Calculated properties

Within DFT-PBE, a neutral Zr monovacancy in CsCl-type OsZr (32-atom supercell, Zr-rich conditions) is found to have a defect formation enthalpy ΔH_f of 4.5 eV.
orthorhombic V2W5N7 (Amm2, No. 38) was studied in DFT-PBE, where its D(E) averaged from about 0.4 eV below to about 0.4 eV above E_F equals 0.501 states/eV per atom.
Within MS2, the (010) facet of monoclinic ordered GeS0.5Te0.5 (Cm, No. 8) (d_slab = 6.0 Å) is found to have an ionization potential of 5.1 eV.
Mg2Sc2AlGaO8 (Pm) was studied in DFT (LDA) (remark: doubtful), where its reciprocal of the direction-averaged inverse hole effective mass equals 2.117 mₑ.
Within DFT-PBE, orthorhombic ordered Ge0.7Sn0.3 (Imm2, No. 44) is found to have a formation enthalpy of 0.0 eV atom⁻¹.
The (100) facet of orthorhombic SnGe4Si (Imm2, No. 44) (H-terminated 4.1 Å slab) was studied in DFT-PBE, where its calculated E_g^dir equals 1.488 eV.
The (11-20) facet of hexagonal Tl (elemental thallium) (P63/mmc, No. 194) (d_slab = 6.9 Å) was studied in DFT-PBE (remark: doubtful), where its D(E) averaged from about 0.2 eV below to about 0.2 eV above E_F equals 0.439 states/eV per atom.
W substituting for Mo in TiMoSi4 (F222) (1 in 6) was studied in PET-MAD-S 1.6 (machine-learned potential), where its ΔE_sub equals 0.5 eV.
Within DFT-PBEsol, rhombohedral FeCo4ZnO8 (R3m, No. 160) is found to have a magnetization M of 0.3 μB per atom.
A sheet of BiSbTe3 (C2/m) (2 layers) was studied in PBE0@PBE, where its calculated E_g^dir equals 1.212 eV.
Within PBE+D3(BJ), a 2D slab of rhombohedral PtTe (R-3m, No. 166) (1-layer) is found to have a vacuum work function of 4.6 eV.
Within DFT-PBEsol, wurtzite boron nitride is found to have an atomic volume of 6 A^3/atom. As measured, BN (F-43m) has a volume of 5.91 Å³/atom (diffraction).
Within DFT-PBE, the (010) surface of SiGe (Cm) (7.9 Å film, hydrogen-capped) is found to have a film thickness t between the outermost non-hydrogen atom centers of 5.946 Å and a minimum interatomic distance excluding H atoms of 2.355 Å.
A slab cut parallel to the (0001) plane of SrCd2P2 (~15 Å thick, indexed on the ordered crystal's axes, outermost Cd replaced by Mg) was studied in DFT-PBE, where its ionization potential equals 3.8 eV.
Within LAK, a neutral O monovacancy (next to 1 Ir and 1 Mo) in orthorhombic IrMoO5 (Amm2, No. 38) (biaxially strained by +1.2% in the (001) plane (ordered-cell indices), supercell of 28 atoms) is found to have a D(E) averaged from about 0.4 eV below to about 0.4 eV above E_F of 0.352 states/eV per atom.
monoclinic ordered Bi2Se1.5Te1.5 (Cm, No. 8) was studied in r2SCAN+D3(BJ), where its lattice constant a equals 7.383 Å, its lattice parameter b equals 4.263 Å and its lattice constant c equals 20.41 Å.
monoclinic ordered Sc0.6Al0.4N (C2/m, No. 12) was studied in optB88-vdW, where its reciprocal of the direction-averaged inverse hole effective mass equals 0.433 mₑ.
Within DFT (LDA), a neutral Li monovacancy in tetragonal LiBr (lithium bromide) (I4/mmm, No. 139) (+2% biaxial (001) strain, 32-atom supercell, Br-rich conditions) is found to have a defect formation enthalpy ΔH_f of 0.5 eV.
Within DFT-PBEsol, the (0001) facet of 4H-gold (d_slab = 7.2 Å) is found to have a vacuum work function of 5.4 eV. When Au (Fm-3m) is measured, the work function is 5.31 eV (photoelectric).
Within LAK, the (100) surface of GeSi5 (Imm2) (5.8 Å film, hydrogen-capped) is found to have a calculated bandgap of 2.0 eV.
alpha-quartz GeO2 (P3221) was studied in DFT (LDA), where its calculated bandgap equals 3.4 eV. As measured, GeO2 (P3221) has a band gap of 6.6 eV (hexagonal, quartz type).
The (11-20) facet of trigonal ScInGaN3 (P3m1, No. 156) (d_slab = 4.8 Å) was studied in DFT-PBEsol, where its vacuum work function equals 4.6 eV.
Within DFT-PBEsol, monoclinic HfTi2NiSi4 (Pm, No. 6) is found to have a lattice constant a of 4.943 Å, a lattice parameter b of 3.736 Å, a lattice constant c of 6.515 Å and a conventional-cell β of 100.6 °.
Within PBE+D3(BJ), the (100) facet of tetragonal LaTeF (P4/nmm, No. 129) (d_slab = 10.6 Å) is found to have an ionization potential of 4.3 eV.
The (010) facet of orthorhombic Ag2PdO2 (Immm, No. 71) (d_slab = 11.4 Å) was studied in DFT-r2SCAN, where its vacuum work function equals 4.8 eV.
A 2D slab of monoclinic ordered Sb2S1.5Te1.5 (Cm, No. 8) (2L) was studied in PBE+D3(BJ) (remark: doubtful), where its ionization potential equals 4.3 eV.
Within PBE+D3(BJ), a 2D slab of monoclinic SnPtS2Se2 (C2/m, No. 12) (2L) is found to have a mean nearest-neighbor separation of 2.483 Å, a height difference Δz between the highest and lowest atoms of 8.853 Å and an average interlayer distance d of 5.700 Å.
Within MACE-MPA-0 (machine-learned potential), the (010) surface of Mn2Fe2Co (Cm) (4.8 Å film) is found to have an E_surf of 2.6 J m⁻².
Within RPBE, orthorhombic Al3Ga3As2Sb4 (C222, No. 21) (remark: doubtful) is found to have a m_e* of 0.08 mₑ.
Within DFT-PBEsol, monoclinic ordered Mg0.25Cd0.5Hg0.25Te (Cm, No. 8) is found to have a shear modulus (VRH average) of 12.75 GPa, a VRH-averaged elastic modulus E of 34.58 GPa and a ν (Hill average) of 0.356.
Within PBE+D3(BJ), trigonal ordered Sn0.75Si0.25 (P3m1, No. 156) (remark: doubtful: it includes the strain energy of another functional's geometry) is found to have a formation enthalpy of 0.1 eV atom⁻¹.
Mg3ZnO4 (Cmmm) was studied in DFT-PBE, where its atomic volume equals 10 A^3/atom.